ZnAl<sub>2</sub>O<sub>4</sub> spinel (#227), (111) plane strained biaxially by +1.2% / HSE06 hybrid DFT / volume: 10 Å³ per atom [experiment: unstrained ZnAl2O4 (Fd-3m): volume = 9.46 Å³/atom (diffraction)]
Cs<sub>4</sub>CdSc<sub>2</sub>Cl<sub>12</sub> (#166) / HSE06 hybrid DFT / computed smallest direct gap: 5.026 eV